Cr2TeO6 (P42/mnm): calculated and measured properties

Lattice constant c
- calculated, PBE+U: 9.185 Å
- calculated, HSE06: 9.019 Å
- measured: 8.995 Å (4 K, neutron powder diffraction)

Thermal expansion at 300 K
- calculated, r2SCAN+U: 4.3 10⁻⁶/K
- calculated, PBEsol: 5.2 10⁻⁶/K
- calculated, r2SCAN+U, quasi-harmonic to first order: 4.2 10⁻⁶/K
- calculated, PBEsol, quasi-harmonic to first order: 5.1 10⁻⁶/K
- measured: 4.79 10⁻⁶/K (powder, 295 to 973 K, high-temperature X-ray diffraction in vacuum)

Volume
- calculated, r2SCAN+rVV10: 10.32 Å³/atom
- calculated, SevenNet-l3i5 (machine-learned potential): 10.94 Å³/atom
- calculated, PBE+U: 10.94 Å³/atom
- calculated, HSE06: 10.33 Å³/atom
- calculated, PBE: 10.71 Å³/atom
- calculated, r2SCAN+U: 10.43 Å³/atom
- calculated, r2SCAN: 10.4 Å³/atom
- calculated, r2SCAN+U+rVV10: 10.36 Å³/atom
- measured: 10.35 Å³/atom (diffraction)